Computed values

Calculations on magnesium scandium selenide (space group I-42m) (using the MgAl2Se4 cell parameters) with DFT (r2SCAN) yield a calculated direct band gap of 2.296 eV. When unstrained MgSc2Se4 (Fd-3m) is measured, the band gap is 2.3 eV (powder, optical absorption). Calculations on IrPt (space group Pmma) with hybrid DFT (HSE06) yield a calculated E_gap of 0.00 eV. Calculations on chalcopyrite CuGaSe2 (space group I-42d) (at 1 GPa) with PET-OMAD-S (machine-learned potential) yield an average lattice thermal conductivity at room temperature of 7.773 W m⁻¹ K⁻¹, a basal-plane (⊥ c) lattice thermal conductivity at room temperature of 7.687 W m⁻¹ K⁻¹, a κ_L along the c axis at room temperature of 7.944 W m⁻¹ K⁻¹ and an average lattice thermal conductivity of the isotopically pure crystal at room temperature of 7.848 W m⁻¹ K⁻¹. Calculations on SrAg2Se2 (strontium silver selenide) (space group P-3m1) with rSCAN (remark: doubtful: it includes the strain energy of another functional's geometry) yield a formation enthalpy of -1.01 eV/atom.